Crystal & Space group & Case & Functional & Remark & Result & experiment \\
\hline
Cd4I3P2 & #61 & - & GGA-PBE & - & computed band gap 1.41 eV & - \\
lithium barium gallium selenide (LiBa4Ga5Se12) & #114 & - & HSE & - & a 13.748 angstrom; unit-cell edge length c 6.549 angstrom & a = 13.591, c = 6.515 Å (93 K, diffraction) \\
cesium yttrium zinc selenide (CsYZnSe3) & #63 & - & LDA & - & formation energy -1.45 eV per atom & - \\
half-Heusler BiErPd & - & - & optB88-vdW & - & formation energy -0.94 eV per atom & - \\
3C-CSi & - & - & PBE0 & - & Γ-point TO mode frequency 811 cm^-1 & zone-centre TO phonon = 796 cm⁻¹ (3C, bulk value) \\
EuGeK2Se5 & #14 & - & LDA & - & a 11.559 angstrom; unit cell dimension b 9.681 angstrom; unit-cell edge length c 8.549 angstrom; unit cell parameter beta 89.45 degrees & - \\
indium bromide (InBr) & #63 & - & HSE & - & computed band gap 1.76 eV & band gap = 2.13 eV (an indirect exciton gap, at 2 K, by wavelength-modulated absorption, on a single crystal) \\
NiAs-type AsMn & - & - & r²SCAN & - & average volume per atom 17.4 Å³ per atom & AsMn (Pnma): volume = 16.73 Å³/atom (diffraction) \\
olivine-type Al2BeO4 & - & - & PBE+D3 & - & high-frequency dielectric constant ε_∞ 3.16 & - \\
CoSb3 skutterudite & - & - & vdW-DF-cx & - & longitudinal velocity of sound 4.78 km/s; transverse sound velocity v_t 2.83 km/s; T_D 328 K & longitudinal speed of sound = 4.65 km/s (skutterudite, 298 K, 95% dense), transverse speed of sound = 2.643 km/s, Debye temperature = 307 K (skutterudite, 298 K, from elastic constants, 99.5% dense) \\
siderite (CFeO3) & - & - & PBE+U & - & average volume per atom 10.2 Å³ per atom & volume = 9.76 Å³/atom (diffraction) \\
CeAl2 intermetallic & #227 & - & BEEF-vdW & - & formation energy -0.49 eV per atom & formation enthalpy = -175.73 kJ/mol (298 K) \\
gamma-AlLiO2 & - & - & AM05 & - & longitudinal velocity of sound 7.88 km/s; transverse sound velocity v_t 4.44 km/s; T_D 667 K & AlLiO2 (phase not stated): Debye temperature = 676 K (calorimetric, low-temperature heat capacity) \\
Lu5In3 & P63/mcm & - & GGA-PBEsol & - & average volume per atom 26.0 Å³ per atom & - \\
CeN & Fm-3m & - & r2SCAN+rVV10 & - & a 5.058 angstrom & a = 5.018 Å (pure and stoichiometric) \\
chalcostibite CuS2Sb & #62 & - & revPBE & - & computed band gap 0.79 eV & band gap = 1.5 eV \\
IrSn2 & Fm-3m & - & BEEF-vdW & - & formation energy -0.23 eV per atom & - \\
Au2HfAl & Fm-3m & - & HSE & - & a 6.566 angstrom & a = 6.55 Å (Cu2AlMn type, from two-phase alloy of this nominal composition, X-ray powder diffraction) \\
manganese tantalum oxide (Mn3Ta2O8) & #88 & at the r2SCAN+U geometry & B3LYP & - & computed band gap 3.98 eV & - \\
zincblende HgSe & - & - & HSE06+D3 & - & a 6.087 angstrom & a = 6.085 Å \\
CsNbB2O6 & Pmn21 & - & r²SCAN & - & formation energy -2.72 eV per atom & - \\
tetragonal WSi2 & I4/mmm & - & r2SCANh & - & bulk modulus 243 GPa & bulk modulus = 222 GPa \\
chalcopyrite CuGaS2 & #122 & - & MS2 & without LO-TO splitting & highest optical phonon frequency at Γ 363 cm^-1 & highest zone-centre phonon = 372 cm⁻¹ (chalcopyrite, Raman spectroscopy) \\
cobalt fluoride (CoF2) & #136 & - & GGA-PBEsol & - & formation energy -1.62 eV per atom & formation enthalpy = -692 kJ/mol, or -2.39 eV/atom (298 K, thermochemical tables) \\